Ba2SmPaO6 in Fm-3m
functional: DFT-r2SCAN
highest spin moment of any atom: 4.941 Bohr magnetons

tetragonal RuAl2 in I4/mmm, no. 139
functional: SCAN
remark: without LO-TO splitting
highest Γ-point phonon frequency: 463 cm-1

trigonal Au4Co2Pd3Sb3 in P3m1, no. 156
functional: MACE-MPA-0 (machine-learned potential)
elastic tensor component C11: 88.97 GPa
elastic tensor component C12: 96.22 GPa
elastic tensor component C13: 79.81 GPa
elastic tensor component C33: 110.1 GPa
elastic tensor component C44: -38.13 GPa

tetragonal Cr2Fe2C in P4/mmm, no. 123, +1% axial strain in the [001] direction
functional: DFT-PBE
remark: doubtful: the average over energy may be far from the value at the Fermi level itself, and can even change the other way
DOS within ~0.2 eV of E_F: 0.901 states/eV per atom

GeSi3O8 in C2, +0.8% biaxial strain in the (001) plane
functional: rigid-ion Morse (force field)
strain-induced change in total energy: 0.220 meV/atom
average in-plane normal stress (+ tensile, − compressive): 0.288 GPa

tetragonal MnFePt6 in P4/mmm, no. 123
functional: DFT-PBEsol
spin polarization near the Fermi level: -6.58 %
highest spin moment of any atom: 3.717 Bohr magnetons

Sc2SeTe2, sheet, +3% uniaxial strain in its plane, at right angles to a shortest lattice vector
functional: DFT-PBE
ionization potential: 5.35 eV

orthorhombic Mg3ZnO4 in Cmmm, no. 65
functional: GW (G₀W₀@PBE)
calculated lowest direct bandgap: 5.680 eV

cadmium(II) iodide, 2D sheet, +2.25% in-plane biaxial strain
functional: DFT-HSE06
electron affinity χ: 3.50 eV

hexagonal V4P2O in P-6m2, no. 187
functional: PET-OMat-S (machine-learned potential)
bulk elastic modulus: 101 GPa

monoclinic ZrSi2N4 in Pm, no. 6, +2% axial strain in the [100] direction
functional: PBE0
calculated lowest direct bandgap: 4.176 eV

VCuCl2F in P2/m
functional: DFT-PBEsol
mass density: 4.045 g/cc
average nearest-neighbour interatomic distance: 2.210 angstrom
unit-cell parameter a: 3.950 angstrom
unit-cell edge length b: 3.300 angstrom
unit-cell parameter c: 6.654 angstrom
conventional unit cell angle β: 104.6 °

orthorhombic NiGe in Pnma, -0.75% biaxial strain in the (001) plane
functional: DFT-PBE
atomic volume: 13.6 Å^3/atom
measured: unstrained NiGe (Pnma): volume 13.40 Å³/atom (diffraction)

Na2TaNbO6 in P4/mmm
functional: DFT (LDA)
mass density: 5.754 g/cc
average nearest-neighbour interatomic distance: 2.117 angstrom
unit-cell parameter a: 3.915 angstrom
unit-cell parameter c: 7.830 angstrom
mean Na-site bond distance (CN = 12): 2.768 angstrom

monoclinic YGaAl2N4 in C2/m, no. 12, uniaxial ε_[100] = +1%, ε_⊥ = 0
functional: DFT (LDA)
calculated bandgap energy: 1.68 eV

tetragonal MgHgS2 in P4/mmm, no. 123
functional: revPBE+D3(BJ)
atomic volume: 19.1 Å^3/atom

trigonal NaLiNi4O6 in P-3m1, no. 164
functional: MACE-MPA-0 (machine-learned potential)
bulk elastic modulus: 135 GPa

fcc palladium
functional: GFN1-xTB (tight binding)
atomic volume: 15.8 Å^3/atom
measured: volume 14.71 Å³/atom (diffraction)

HfIn in Pnma
functional: rev-vdW-DF2
DOS within ~0.2 eV of E_F: 0.591 states/eV per atom

PdCoO2 delafossite, -0.5% axial strain in the [11-20] direction
functional: DFT-PBEsol
mean transverse normal strain: 0.124 %

orthorhombic Mg2H2GeO5 in Imm2, no. 44, in the Mg2H2SiO5 lattice
functional: PBE0@PBE
calculated bandgap energy: 6.55 eV

monoclinic CoNiAl2 in P2_1, no. 4, P = 9 GPa
functional: r2SCAN+rVV10
DOS within ~0.2 eV of E_F: 0.704 states/eV per atom

zinc-blende aluminum arsenide in F-43m, no. 216, (110) in-plane biaxial strain of +0.8%
functional: GFN1-xTB (tight binding)
strain-induced change in total energy: 0.982 meV/atom
average in-plane normal stress (+ tensile, − compressive): 0.931 GPa

GeF4, sheet
functional: DFT (LDA)
remark: doubtful
hole conductivity effective mass (directional harmonic mean): 5.894 mₑ

pyrite-type silicon dioxide in Pa-3, no. 205, P = 8 GPa
functional: optB88-vdW
atomic volume: 7.4 Å^3/atom
measured: SiO2 (P3121) at ambient pressure: volume 12.58 Å³/atom (diffraction)

orthorhombic CdZnSnO4 in Pmc2_1, no. 26
functional: DFT-PBEsol
average electron effective mass: 0.15 mₑ

rhombohedral GaInAsSb in R3m, no. 160, +1.5% axial strain in the [0001] direction
functional: DFT (LDA)
strain-induced change in total energy: 1.829 meV/atom
σ (uniaxial, tension positive): 1.479 GPa

monoclinic SiHfCN in Cm, no. 8
functional: PET-MAD-S 1.6 (machine-learned potential)
minimum optical phonon frequency ω_min at the Γ point (imaginary modes negative): 44.80 cm-1

cubic Al3InN4 in Pm-3m, no. 221, -3% axial strain in the [110] direction
functional: SCAN
average electron effective mass: 0.36 mₑ

tetragonal Ba3CaAs2O in P4/mmm, no. 123
functional: DFT-PBE
atomic volume: 36.6 Å^3/atom

cubic cerium dioxide, uniaxial ε_[110] = +2%, ε_⊥ = 0
functional: PBE+D3(BJ)
minimum optical phonon frequency ω_min at the Γ point (imaginary modes negative): 276.0 cm-1

monoclinic FeMoSi2 in P2_1, no. 4
functional: DFT-PBEsol
calculated bandgap energy: 0.00 eV